{"compound": "PtSi₄", "space_group": "Ccce", "system": "5 GPa", "method": "WC", "DOS near EF (about ±0.2 eV) [states/eV per atom]": 0.114}
{"compound": "W", "space_group": "Im-3m", "system": "-1.5% uniaxial strain along [110]", "method": "GGA-PBEsol", "DOS near EF (about ±0.2 eV) [states/eV per atom]": 0.460, "mean Fermi velocity ⟨vF⟩ [10⁵ m/s]": 8.090, "strain energy [meV/atom]": 4.962, "σ (uniaxial, tension positive) [GPa]": -6.382}
{"compound": "C₃H₁₂TlN", "space_group": "R3m", "system": "3 GPa", "method": "r²SCAN+D3(BJ)", "remark": "doubtful", "conduction-band effective mass [mₑ]": 2.41}
{"compound": "CsPtF6", "space_group": "R-3m", "method": "PET-MAD-S 1.6 (machine-learned potential)", "Hill-averaged shear modulus GH [GPa]": 6.32, "isotropic Young's modulus in the Voigt–Reuss–Hill (VRH) scheme [GPa]": 16.96, "stiffness matrix element C11 [GPa]": 35.22, "stiffness matrix element C12 [GPa]": 12.40, "stiffness matrix element C13 [GPa]": 6.26, "stiffness matrix element C33 [GPa]": 41.24}
{"compound": "hexagonal Laves phase Co₃Mn₂Ge", "space_group": "P6₃/mmc", "system": "(112̄0) in-plane biaxial strain of -1%", "method": "HSE", "calculated E_gap [eV]": 0.00}
{"compound": "anti-Ruddlesden–Popper Bi₂Ca₄O", "system": "(100) in-plane biaxial strain of +4.5%", "method": "r²SCAN", "cell volume per atom [Å³ per atom]": 28.4}
{"compound": "In₂Ca₃Ge₄", "space_group": "C2/m", "method": "r²SCAN", "ΔHf [eV/atom]": -0.50}
{"compound": "In₂Zn", "space_group": "Fm3̄m", "method": "r²SCAN", "DOS near EF (about ±0.2 eV) [states/eV per atom]": 0.347, "Hill-averaged shear modulus GH [GPa]": 15.16, "isotropic Young's modulus in the Voigt–Reuss–Hill (VRH) scheme [GPa]": 41.30, "stiffness matrix element C11 [GPa]": 71.97, "stiffness matrix element C12 [GPa]": 38.96, "stiffness matrix element C44 [GPa]": 14.32}
{"compound": "AuPd₂Nb", "space_group": "R3̄m", "method": "LDA", "remark": "doubtful: it includes the strain energy of another functional's geometry", "ΔHf [eV/atom]": -0.19}
{"compound": "MoCaO₃", "space_group": "I4/mcm", "system": "with the lattice vectors of SrMoO₃", "method": "PBEsol+DMFT", "maximum long-time d-shell magnetic moment in the paramagnetic phase [μ_B]": 0.729, "maximum short-time (τ = 0) d-shell moment [μ_B]": 1.829, "QP mass enhancement": 1.763}
{"compound": "Ba4SbO6", "space_group": "R-3c", "method": "MACE-MPA-0 (machine-learned potential)", "bulk modulus [GPa]": 64}
{"compound": "PtCo₂FeN", "space_group": "P4/mmm", "method": "HSE12", "max. atomic spin moment ms [μ_B]": 3.384}
{"compound": "NiMg₂O₄", "space_group": "Cmmm", "system": "with the lattice vectors of Mg₂PdO₄", "method": "GGA-PBEsol", "calculated E_gap [eV]": 1.04}
{"compound": "C₈H₈OSe₂", "space_group": "P1̄", "method": "LDA", "directional harmonic mean hole mass ⟨1/mh*⟩⁻¹ [mₑ]": 2.287}
{"compound": "GaNiPtPd", "space_group": "P4/nmm", "method": "r²SCAN", "DOS near EF (about ±0.2 eV) [states/eV per atom]": 0.820}
{"compound": "VPO₅", "space_group": "P4₂/mbc", "system": "uniaxial strain ∥ [001]: -1%", "method": "r²SCAN", "cell volume per atom [Å³ per atom]": 12.8, "experiment": "unstrained VPO5 (Pnma): volume 11.87 Å³/atom (diffraction)"}
{"compound": "SrCuO2", "space_group": "Cmcm", "system": "-2% uniaxial strain along [010]", "method": "r²SCAN", "maximum first-shell O–neighbour separation r_max [angstrom]": 1.955, "average lateral strain [%]": 0.798}
{"compound": "WP2", "space_group": "C2/m", "method": "SevenNet-l3i5 (machine-learned potential)", "cell volume per atom [Å³ per atom]": 14.8, "experiment": "volume 14.60 Å³/atom (diffraction)"}
{"compound": "Hf2Zr2Pt3Au", "space_group": "Fmm2", "method": "HSE", "calculated E_gap [eV]": 0.00}
{"compound": "Bi₃Au₂", "space_group": "P6₃/mmc", "method": "GGA-PBEsol", "minimum optical phonon frequency ω_min at the Γ point (imaginary modes negative) [cm⁻¹]": 28.56}
{"compound": "Al₅Cu₆Ta", "space_group": "Cmmm", "system": "(001) in-plane biaxial strain of +2.4%", "method": "LDA (VWN)", "DOS near EF (about ±0.4 eV) [states/eV per atom]": 0.410}
{"compound": "FeLuSi", "space_group": "I4/mmm", "method": "HSE", "remark": "doubtful: it relaxed to a cell whose proportions differ from the given one's by over 8%", "ΔHf [eV/atom]": -0.53}
{"compound": "As₂O₃", "space_group": "R3m", "system": "uniaxial strain ∥ [11̄00]: -1%", "method": "LDA", "remark": "doubtful: it relaxed to a cell whose proportions differ from the given one's by over 8%", "cell volume per atom [Å³ per atom]": 16.3, "experiment": "unstrained As2O3 (P21/c): volume 15.30 Å³/atom (diffraction)"}
{"compound": "SbVO₄", "space_group": "I4₁/a", "method": "PET-OMAD-S+D3(BJ) (machine-learned potential)", "minimum optical phonon frequency ω_min at the Γ point (imaginary modes negative) [cm⁻¹]": -87.80}
{"compound": "Mn2IrCo2PdAl2", "space_group": "Imma", "method": "GGA-PBEsol", "total magnetic moment per atom [μ_B/atom]": 1.13}
{"compound": "ThCr2Si2-type Co₂LaSi₂", "space_group": "I4/mmm", "method": "PBEsol+SOC", "DOS near EF (about ±0.4 eV) [states/eV per atom]": 0.779}
{"compound": "Ni₂Ru₅Si₂Ge₂", "space_group": "P3m1", "method": "PET-OMat-S (machine-learned potential)", "cell volume per atom [Å³ per atom]": 13.8}
{"compound": "C₄H₆N₄O₃S₂", "space_group": "P1̄", "system": "3 GPa", "method": "r²SCAN+D3(BJ)-ATM", "conduction-band effective mass [mₑ]": 2.56}
{"compound": "A15 IrNb₃", "system": "+1% [111] uniaxial strain, lateral dimensions fixed", "method": "r²SCAN", "DOS near EF (about ±0.2 eV) [states/eV per atom]": 0.599, "strain energy [meV/atom]": 1.495, "σ (uniaxial, tension positive) [GPa]": 3.389}
{"compound": "ordered Mg₀.₅Zn₀.₅O", "space_group": "I4̄2d", "system": "(001) in-plane biaxial strain of +0.75%", "method": "GGA-PBEsol", "calculated E_gap [eV]": 1.89, "experiment": "Mg0.5Zn0.5O (alloy, P63mc): band gap 4.5 eV (film)"}
{"compound": "C10O10Mn2", "space_group": "C2/c", "method": "HSE", "calculated E_gap [eV]": 3.83}
{"compound": "SnHgAg₂Se₃Te", "space_group": "Cm", "method": "HSE", "conduction-band effective mass [mₑ]": 0.06}